* ScAuGe (scandium gold germanide) in P6₃mc, hexagonal: SCAN (remark: doubtful: the average over energy may be far from the value at the Fermi level itself, and can even change the other way) DOS within ~0.2 eV of EF 0.332 states/eV per atom
* ThAu2 in P6/mmm, at 3 GPa: MACE-MPA-0 (machine-learned potential) V/N 22 Å3/atom [experiment: ThAu2 (P6/mmm) at ambient pressure: volume 22.25 Å³/atom (diffraction)]
* Ba₃CdF₈ (barium cadmium fluoride) in Pm, monoclinic, +2.4% strain along [100], no Poisson relaxation: DFT-PBEsol mean nearest-neighbor separation 2.437 angstrom, minimum first-shell distance around Ba 2.492 angstrom, distance from barium to the furthest atom in its first coordination sphere 3.014 angstrom
* W4S7Se in Pm, +1% uniaxial strain along [010], other dimensions held: PBE0@PBE calculated minimum direct band gap 2.610 eV
* CsPbIBr₂ in P4/mmm, tetragonal: SevenNet-l3i5 (machine-learned potential) (remark: without LO-TO splitting) highest-frequency Γ mode without LO–TO splitting 71 cm⁻¹